Simulation summary

compound & symmetry & case & theory & remark & result & measured \\
\hline
rock-salt InN & Fm-3m & - & GGA-PBE & - & theoretical electronic band gap 0.00 eV & InN (P63mc): band gap = 0.7 eV (approximate) \\
CuTi & #187 & at p = 5 GPa & GGA-PBE & - & electronic density of states near the Fermi level (within about 0.2 eV) 0.999 states/eV per atom; avg. Fermi velocity v_F 3.078 10⁵ m/s & - \\
B2GaN4Sc & #156 & - & rev-vdW-DF2 & - & formation energy from the elements -0.33 eV atom⁻¹ & - \\
BN & P-6m2 & started as WC type & DFT-LDA & - & formation energy from the elements 0.94 eV atom⁻¹ & BN (hexagonal (graphite-like), P63/mmc): formation enthalpy = -254 kJ/mol \\
PtNi3Ge2Si2 & Pm & +3% uniaxial strain along [001] & r2SCAN meta-GGA & - & electronic density of states near the Fermi level (within about 0.2 eV) 0.314 states/eV per atom & - \\
HfSi4Ti3 & #47 & - & GGA-PBEsol & - & atomic volume 14.8 Å³ per atom & - \\
ZrReSe3Te & P3m1 & at 6 GPa & rev-vdW-DF2 & - & theoretical electronic band gap 0.00 eV & - \\
cubic GeTe & - & - & GGA-PBEsol & - & atomic volume 25.7 Å³ per atom & volume = 27.27 Å³/atom (diffraction) \\
InN2Sc & #166 & at p = 12 GPa & GW (G₀W₀@PBEsol) & - & theoretical direct band gap 3.903 eV & - \\
NbSi4C5 & P3m1 & - & PET-OMAD-S (machine-learned potential) & - & elastic constant C44 15.61 GPa & - \\
MnFe & P4/mmm & on the lattice of MnGa & GGA-PBE & doubtful & ρ_0λ along c 8.560 10⁻¹⁶ Ω m² & - \\
Co2Cu4Pt & #160 & (0001) in-plane biaxial strain of -3.6%, no out-of-plane cell relaxation & GGA-PBE & - & magnetic moment per atom 0.46 Bohr magnetons per atom & - \\
O2V(R) & - & biaxially strained by -2.4% in the (001) plane & MACE-MPA-0 (machine-learned potential) & doubtful: it relaxed to a cell whose proportions differ from the given one's by over 8% & E(ε) − E(0) 11.20 meV per atom; mean in-plane normal stress in the tension-positive convention -7.540 GPa & - \\
Si3Sn & #51 & - & GGA-PBEsol & - & electronic density of states near the Fermi level (within about 0.2 eV) 0.154 states/eV per atom & - \\
ClIK2 & #123 & - & r2SCAN meta-GGA & - & atomic volume 38.7 Å³ per atom & - \\
CO4Si & #4 & - & LDA+U & - & electron band mass 0.74 mₑ & - \\